First-principles data

chalcopyrite CuGaTe2 (I-42d) by DFT-PBE (remark: without LO-TO splitting) → highest phonon wavenumber at q = 0 (without LO–TO splitting) 194 cm-1
AlGa2P3 (C222) by MACE-MPA-0 (machine-learned potential) → average volume per atom 20.8 Å³ per atom
CrHfN3Zr (P3m1), +1.5% uniaxial strain along [1-100], other dimensions held by DFT-HSE06 → maximum spin magnetic moment on a single atom 2.480 Bohr magnetons
SSe2TeZn4 (P3m1), +0.8% biaxial strain in the (0001) plane by PBEsol+D3(BJ) → average volume per atom 22.3 Å³ per atom
BiNi2Y5 (I4/mcm), -2.4% biaxial strain in the (001) plane by DFT-PBEsol → out-of-plane strain normal to (001) 4.222 %
BAl2As2Sb (P3m1) by PET-OMat-S (machine-learned potential) → elastic constant C44 34.10 GPa
GaVCSi (P3m1) by DFT (LDA) → theoretical band gap 0.00 eV
CdCoO2 (Cmmm) by MACE-MPA-0 (machine-learned potential) → Debye temperature derived from elastic moduli 399.9 K
Al4BiP2Sb (Pmm2) by DFT-PBEsol → lattice parameter along the a axis 4.133 angstrom, b 8.267 angstrom, c-axis lattice parameter 5.864 angstrom, density ρ 4.149 g/cm³, average nearest-neighbour interatomic distance 2.484 angstrom, shortest Bi–X distance (X in the first shell) 2.669 angstrom
Ca4NbS8Sb (C2/m) by DFT-PBE → lattice parameter along the a axis 15.24 angstrom, b 5.012 angstrom, c-axis lattice parameter 9.728 angstrom, density ρ 3.010 g/cm³, average nearest-neighbour interatomic distance 2.570 angstrom, lattice angle β of the conventional cell 110.3 deg
AlAsGaSb (P3m1) by PET-MAD-S 1.6 (machine-learned potential) → shear modulus (VRH average) 32.46 GPa, E_Hill 81.69 GPa, elastic constant C11 99.80 GPa, elastic constant C12 36.24 GPa, elastic constant C13 27.22 GPa, elastic constant C33 126.8 GPa
wurtzite ZnTe (P63mc) by DFT-r2SCAN → average volume per atom 28.3 Å³ per atom [experimental value: volume 27.59 Å³/atom (diffraction)]
AuPb4Pd (I422), +2.4% biaxial strain in the (001) plane by DFT-PBEsol → density of states N(E) averaged over approximately E_F ± 0.2 eV 0.462 states/eV per atom
PbCdSeTe (R3m), -1.5% uniaxial strain along [11-20] by DFT-PBEsol → strain energy 1.047 meV/atom, uniaxial stress σ (positive in tension) -0.789 GPa
WC-type chromium monocarbide (P-6m2), -1% biaxial strain in the (0001) plane by rSCAN → theoretical band gap 0.00 eV
ordered W0.5Mo0.5S2, 2D sheet by PBE0@PBE → theoretical band gap 2.96 eV
4H-carborundum, at 4 GPa by GFN1-xTB (tight binding) → average volume per atom 11.1 Å³ per atom [experimental value: SiC (R3m) at ambient pressure: volume 10.36 Å³/atom (diffraction)]
Ag3Co3Sn2 (Pmm2) by DFT-PBEsol → density of states N(E) averaged over approximately E_F ± 0.2 eV 1.152 states/eV per atom, spin polarisation near the Fermi level -64.83 %, maximum spin magnetic moment on a single atom 1.389 Bohr magnetons
TiSiO4 (titanium orthosilicate) (I-4), -0.5% biaxial strain in the (110) plane by PET-OMat-S (machine-learned potential) → strain energy 0.278 meV/atom, average in-plane normal stress (+ tensile, − compressive) -0.420 GPa
Ca2HfO6Sn (Fm-3m), at 4.5 GPa by DFT-r2SCAN → m_e* 0.38 m_0
Na3Sb (trisodium antimonide) (P63/mmc), on the lattice of Na3As by DFT (LDA) → theoretical band gap 0.92 eV [experimental value: Na3Sb (hexagonal, P63/mmc): band gap 1.1 eV (n-type photocathode)]
B2 AuZn by PET-OMat-S (machine-learned potential) → shear modulus (VRH average) 17.85 GPa, E_Hill 50.79 GPa, elastic constant C11 114.2 GPa, elastic constant C12 106.5 GPa, elastic constant C44 42.69 GPa, VRH Poisson's ratio 0.422 [experimental value: C11 147.4 GPa (single crystal, experiment), C12 133.9 GPa (single crystal, experiment), C44 66.6 GPa (single crystal, 0 K, resonant ultrasound spectroscopy)]
In2AlAs2Sb (Imm2), +1.2% uniaxial strain along [001] by DFT-r2SCAN → average volume per atom 28.8 Å³ per atom
Rb4Se4Ti (P-43m) by PET-OMAD-S (machine-learned potential) (remark: without LO-TO splitting) → highest phonon wavenumber at q = 0 (without LO–TO splitting) 326 cm-1
HfSe2, sheet, +1.6% uniaxial strain in its plane, at right angles to a shortest lattice vector by DFT (LDA) (remark: without LO-TO splitting) → highest phonon wavenumber at q = 0 (without LO–TO splitting) 225 cm-1
HfNbTi2O8 (Cmm2) by SevenNet-0 (machine-learned potential) → shear modulus (VRH average) 80.45 GPa, E_Hill 212.8 GPa, VRH Poisson's ratio 0.322, v_L (polycrystal) 7.219 km/s, polycrystalline transverse sound velocity 3.696 km/s, Debye temperature derived from elastic moduli 544.0 K
AlAu2Eu2 (P4/mbm) by PBE+U → net magnetic moment μ 2.92 μB per atom
MgCd2ZnS4 (P3m1), +1% biaxial strain in the (0001) plane by DFT-PBEsol → lattice parameter along the a axis 4.039 angstrom, c-axis lattice parameter 13.06 angstrom, density ρ 3.985 g/cm³, average nearest-neighbour interatomic distance 2.427 angstrom, shortest S–X distance (X in the first shell) 2.323 angstrom, longest S–neighbour distance in the first coordination sphere 2.526 angstrom
LaScTe3 (P3m1) by MACE-MPA-0+D3(BJ) (machine-learned potential) (remark: doubtful: it relaxed to a cell whose proportions differ from the given one's by over 8%; without LO-TO splitting) → highest phonon wavenumber at q = 0 (without LO–TO splitting) 227 cm-1
K2PtBr4 (potassium bromoplatinite) (P4/mmm) by B3LYP → theoretical direct gap E_g,dir 3.174 eV
AlRu2Ti (P4/mmm) by SevenNet-0 (machine-learned potential) → average volume per atom 14.2 Å³ per atom
MgCd3Zn2Te6 (P3m1) by rSCAN → theoretical direct gap E_g,dir 1.347 eV